Simulation summary

According to r²SCAN+D4, LiYP2Se6 (P-31c) has a magnetization M of 0.0 Bohr magnetons per atom.
According to PBE, URh₂Si₂ (I4/mmm) has a volume of 16 Å³/atom. In experiments on URh2Si2 (I4/mmm), the volume is 16.08 Å³/atom (diffraction).
At the r2SCAN level, LuTa₃B₈ (P6/mmm) shows a heat of formation of -0.8 eV atom⁻¹.
According to r2SCAN, ScBC (Cmcm) has a rigidity modulus of 105 GPa and an elastic modulus of 257 GPa.
According to r2SCAN, CaRh₃B₂ (P6/mmm) has a D_calc of 7.89 g/cm3, a decomposition energy ΔEd (compound minus competing phases) of -10 meV per atom, a cohesive energy of the solid of 5.82 eV atom⁻¹ and a Fermi-level density of states of 0.18 per eV per atom.
According to r2SCAN, LaIrSbO (P4/nmm) has a magnetization M of 0.0 Bohr magnetons per atom.
According to r²SCAN+rVV10, AgSbSe₂ (R3̄m) has a volume of 23 Å³/atom.
At the PBE0 level, LiMgF₃ (R3c) shows a heat of formation of -3.4 eV atom⁻¹.